Formula & Space group & Case & observed & Theory & Remark & Result \\
\hline
WZr$_3$Te$_8$ & Imm2, #44 & - & - & rev-vdW-DF2 & - & density of states within about 0.4 eV of the Fermi level 0.643 states/eV per atom \\
Sn$_2$BiTaO$_6$ & Pmm2, #25 & - & - & DFT-PBE & doubtful: it includes the strain energy of another functional's geometry & formation energy -1.65 eV/atom \\
cubic perovskite YAlO$_3$ & - & - & - & PBE0 & - & calculated smallest direct gap 5.837 eV \\
InNi$_2$Sb & P$\bar{6}$m2, #187 & - & - & DFT-PBE & - & formation energy -0.20 eV/atom \\
Ni$_6$SiSe$_2$ & I4mm, #107 & - & - & DFT-PBEsol & - & lattice constant a 3.534 Å; lattice constant c 18.12 Å; density 7.896 g/cm³; mean distance to the nearest neighbour 2.361 Å \\
ordered Ge$_{1.5}$Si$_{1.5}$N$_4$ & P$\bar{6}$, #174 & - & - & DFT-PBEsol & - & lattice constant a 7.837 Å; lattice constant c 2.996 Å; density 4.317 g/cm³; mean distance to the nearest neighbour 1.766 Å; shortest distance from Si to its first shell of neighbours 1.737 Å; longest distance from Si to its first shell of neighbours 1.757 Å \\
rock-salt HfN & Fm$\bar{3}$m, #225 & - & - & RPBE & doubtful: it includes the strain energy of another functional's geometry & energy relative to the P63/mmc structure -21.08 meV/atom \\
TiO$_2$ & P3$_1$21, #152 & -0.5% uniaxial strain parallel to [0001] & - & GFN1-xTB (tight binding) & - & energy relative to the unstrained cell 0.057 meV/atom; uniaxial stress, positive in tension -0.241 GPa \\
LaFe$_4$P$_{12}$ & Im$\bar{3}$, #204 & (001)-plane biaxial strain: +0.75% & unstrained LaFe4P12 (Im-3): volume = 14.13 Å³/atom (diffraction) & DFT-PBEsol & - & volume 13.8 Å³/atom \\
Gd$_5$Ni$_2$Al$_2$ & Pbam, #55 & - & - & PBE+U & - & lattice constant a 7.142 Å; lattice constant b 14.25 Å; lattice constant c 4.170 Å \\
Ga2PAs & R3m & on the lattice of In2PAs & unstrained Ga2PAs (alloy, F-43m): band gap = 2.0 eV (300 K) & PBE0 & - & calculated band gap 0.75 eV \\
La$_4$TeS$_3$O$_4$ & Cm, #8 & (100)-plane biaxial strain: +1% & - & PET-MAD-S 1.6 (machine-learned potential) & - & volume 20.7 Å³/atom \\
ordered Ga$_{0.5}$Al$_{0.5}$N & I4$_1$/amd, #141 & - & - & MACE-MPA-0 (machine-learned potential) & - & formation energy -0.62 eV/atom \\
LaIBr & P$\bar{3}$m1, #164 & P$\bar{3}$m1 atomic arrangement with 25% mixed pairs & - & PBE+D3(BJ) & - & density 5.334 g/cm³; mean distance to the nearest neighbour 3.106 Å; lattice constant a 4.169 Å; lattice constant c 28.59 Å \\
ZnSnO$_3$ & R3m, #160 & - & - & r2SCAN+D3(BJ) & - & density 6.580 g/cm³; mean distance to the nearest neighbour 2.028 Å; lattice constant a 3.384 Å; lattice constant c 17.72 Å; mean distance from the Sn site to its 6 nearest neighbours 2.138 Å \\
Zr$_3$GeO$_8$ & I$\bar{4}$2m, #121 & - & volume = 10.91 Å³/atom (diffraction) & DFT-PBE & - & volume 11.2 Å³/atom \\